DFT results

LiMn$_{2}$O$_{3}$ in #15
functional: GGA-PBEsol
remark: not the ground state
lattice constant a: 5.345 Å
lattice parameter b: 8.527 Å
c: 9.790 Å
mass density: 4.929 g/cc
average nearest-neighbor distance: 1.989 Å
β angle of the conventional unit cell: 95.43 °

Ba4NiRe2O12 in R3m
functional: PBE+U
V/N: 14.6 Å³/atom

elemental bismuth-V
functional: r²SCAN+SOC
V/N: 32.0 Å³/atom
expt.: Bi (R-3m): volume 35.38 Å³/atom (diffraction)

AuIn$_{8}$Sb in #21
functional: GGA-PBEsol
remark: without LO-TO splitting
highest optical phonon frequency at Γ: 148 cm^-1

titanium(III) nitride (TiN) in #225, on the lattice of HfN
functional: GGA-PBEsol
incompressibility: 119 GPa
expt.: unstrained TiN (cubic, Fm-3m): bulk modulus 325 GPa

MgAg2SiTe4 in Ama2
functional: GGA-PBEsol
total energy with respect to the I-4-ordered phase: 96.73 meV per atom

Mg2CdZnO4 in P3m1, -1% biaxial strain in the (11-20) plane
functional: WC
V/N: 12.9 Å³/atom

GaAl$_{2}$As$_{3}$ in #156, -1.6% uniaxial strain along [1-100]
functional: GW (G₀W₀@PBE)
computed lowest direct bandgap: 1.948 eV